Benchmark for Sc2Co12P7 (P-6)

Lattice constant c
- calculated, PBE: 3.517 Å
- calculated, PBEsol: 3.472 Å
- experiment: 3.531 Å (X-ray diffraction)

Lattice constant a
- calculated, PBE: 8.921 Å
- calculated, PBEsol: 8.821 Å
- experiment: 8.973 Å (X-ray diffraction)